First-principles data

Mg2CdZnO4 in P3m1, No. 156 by GGA-PBEsol (remark: doubtful) -> static dielectric constant ε_0 8.2
Hg2Zn2SeTe3 in Pm, No. 6 by Stillinger-Weber (force field) -> volume per atom 29.4 Å³ per atom
cubic PbZrO3 by r²SCAN -> formation energy per atom -2.71 eV/atom
ordered SnS1.25Se0.75 in Cm, No. 8, Cm order with 33% unlike pairs by r²SCAN (remark: doubtful) -> CBM effective mass 0.33 m0
SiCO4 in Cmmm, No. 65 by MACE-MPA-0+D3(BJ) (machine-learned potential) -> volume per atom 8.3 Å³ per atom
YInN2 in R-3m, No. 166 by PET-OMAD-S+D3(BJ) (machine-learned potential) (remark: without LO-TO splitting) -> highest optical phonon frequency at Γ 565 1/cm
CuCdSnO3 in P4mm by rev-vdW-DF2 -> DOS within ~0.4 eV of E_F 0.253 states/eV per atom
MgS in F-43m, No. 216, -0.75% uniaxial strain along [111] by r²SCAN -> length of lattice vector a 5.656 Å, mass density 2.069 g/cm3, mean NN distance 2.446 Å, shortest bond length from Mg to its first coordination sphere 2.446 Å, longest center-to-vertex distance in the Mg coordination polyhedron 2.451 Å, mean strain normal to the load axis 0.207 %; vs expt.: unstrained MgS (Fm-3m): density = 2.68 g/cm³ (pycnometry); unstrained MgS (zincblende, F-43m): a = 5.62 Å
Sc2GaAlO6 in P-6m2, No. 187 by GGA-PBEsol -> theoretical lowest direct bandgap 3.349 eV
ordered Cd0.8Hg0.2S in P63mc, No. 186 by GGA-PBEsol -> volume per atom 25.0 Å³ per atom
Ga3Al2As4P in R3m, No. 160 by GFN1-xTB (tight binding) -> volume per atom 22.8 Å³ per atom
LaTaO4 in P21, No. 4 by GGA-PBEsol -> mass density 8.529 g/cm3, mean NN distance 2.057 Å, length of lattice vector a 5.265 Å, b 5.210 Å, lattice constant c 5.465 Å, conventional unit cell angle β 94.32 deg
YScAlN3 in Cm, No. 8, +2% uniaxial strain along [010] by DFT-LDA (remark: doubtful: the gap is so narrow that the bands may be inverted) -> orientationally averaged effective hole mass (harmonic average) 0.417 m0
anatase TiO2 in I41/amd, No. 141 by PW91 -> theoretical electronic band gap 2.14 eV; vs expt.: band gap = 3.2 eV (anatase, bulk value)
YbMg2Sb2 in P-3m1 by r²SCAN -> wavenumber of the lowest-lying optical phonon at the Brillouin zone centre (negative if imaginary) 82.07 1/cm
Co3S4 in Fd-3m, +1.5% biaxial strain in the (110) plane by PET-MAD-S 1.6 (machine-learned potential) -> volume per atom 14.3 Å³ per atom; vs expt.: unstrained Co3S4 (Fd-3m): volume = 14.91 Å³/atom (diffraction)
ZrFe6Ge6 in P6/mmm, No. 191, -1.2% biaxial strain in the (11-20) plane by GGA-PBEsol -> magnetic moment per atom 0.58 μ_B/atom
ordered WS1.5Te0.5 in P3m1, No. 156, -1.2% uniaxial strain along [1-100] by HSE -> theoretical electronic band gap 1.02 eV
InGaSbAs in Cm, No. 8 by r²SCAN -> mean Sb-site bond distance (CN = 4) 2.712 Å
Gd3CeO4 in Amm2 by r²SCAN -> theoretical electronic band gap 0.00 eV
NaSr2SiI in P4mm, +1% uniaxial strain along [001] by r²SCAN (remark: without LO-TO splitting) -> highest optical phonon frequency at Γ 264 1/cm
W2MoN3 in P-6m2, No. 187 by GGA-PBEsol -> DOS within ~0.2 eV of E_F 0.543 states/eV per atom
Ti2InN MAX phase by SevenNet-l3i5 (machine-learned potential) -> volume per atom 14.6 Å³ per atom
ordered Sn0.25Si0.75 in P-4m2, No. 115, +1.2% shear strain between [001] and [100] by MACE-MPA-0 (machine-learned potential) -> strain energy E_s 0.400 meV per atom, shearing stress 0.447 GPa
B19 TiPt in Pmma, No. 51 by MACE-MPA-0 (machine-learned potential) -> volume per atom 15.6 Å³ per atom; vs expt.: TiPt (Pm-3m): volume = 16.26 Å³/atom (diffraction)
ordered RuGe0.25Si0.75 in R3, No. 146, -3% biaxial strain in the (0001) plane by PW91 (remark: doubtful: the gap is so narrow that the bands may be crossed or inverted) -> theoretical electronic band gap 0.07 eV
SnPt2SSe5, two-dimensional crystal, -0.5% uniaxial strain in its plane, at right angles to a shortest lattice vector by GGA-PBE -> strain energy E_s 0.240 meV per atom, uniaxial stress (tension positive) -0.326 N/m
LaMnAu2 in P4/mmm, No. 123, -1% biaxial strain in the (001) plane by PET-OMat-S (machine-learned potential) -> volume per atom 21.2 Å³ per atom
Li2BiAsF12 in P-1, +1.6% biaxial strain in the (001) plane by GGA-PBE -> theoretical electronic band gap 2.77 eV
alumotantite (AlTaO4) by GGA-PBE -> length of lattice vector a 4.511 Å, b 11.39 Å, lattice constant c 4.805 Å, mass density 7.313 g/cm3, mean NN distance 1.905 Å; vs expt.: a = 4.473, b = 11.308, c = 4.775 Å (diffraction, on the paper's own axes), density = 7.47 g/cm³ (alumotantite)
LuGe2 in Cmmm, +1% biaxial strain in the (100) plane by r²SCAN -> DOS within ~0.2 eV of E_F 0.364 states/eV per atom, strain energy E_s 1.923 meV per atom, ⟨σ_∥⟩ (tension positive) 1.458 GPa
SnSSe, two-dimensional crystal by PW91 (remark: doubtful) -> ionization potential (IP) 6.16 eV